## ZrS2 (P21/c), +1.6% biaxial strain in the (010) plane
DFT (PBEsol) results
atomic volume: 20 Å3/atom

## Mn2AlB2 MAB phase (Cmmm, #65)
CHGNet 0.3.0 (machine-learned potential) results
atomic volume: 9 Å3/atom
experimental value: volume = 9.35 Å³/atom (diffraction)

## wurtzite AlAs (P63mc, #186), +1.5% uniaxial strain along [1-100]
DFT (PBE) results
atomic volume: 24 Å3/atom
experimental value: unstrained AlAs (F-43m): volume = 22.67 Å³/atom (diffraction)

## KCrAs (P4/nmm)
DFT (PBEsol) results
atomic volume: 27 Å3/atom

## PdSi (P213, #198)
r2SCAN meta-GGA results
atomic volume: 14 Å3/atom
experimental value: PdSi (Pnma): volume = 14.51 Å³/atom (diffraction)

## AgAuCu3Al5 (Cm, #8), -1% biaxial strain in the (100) plane
PET-OMat-S (machine-learned potential) results
atomic volume: 15 Å3/atom

## Ag5CuSn2 (Pm, #6), -2% uniaxial strain along [010]
DFT (PBEsol) results
atomic volume: 17 Å3/atom

## KNaZn2F6 (Fm-3m), +3% uniaxial strain along [001]
SevenNet-l3i5 (machine-learned potential) results
atomic volume: 14 Å3/atom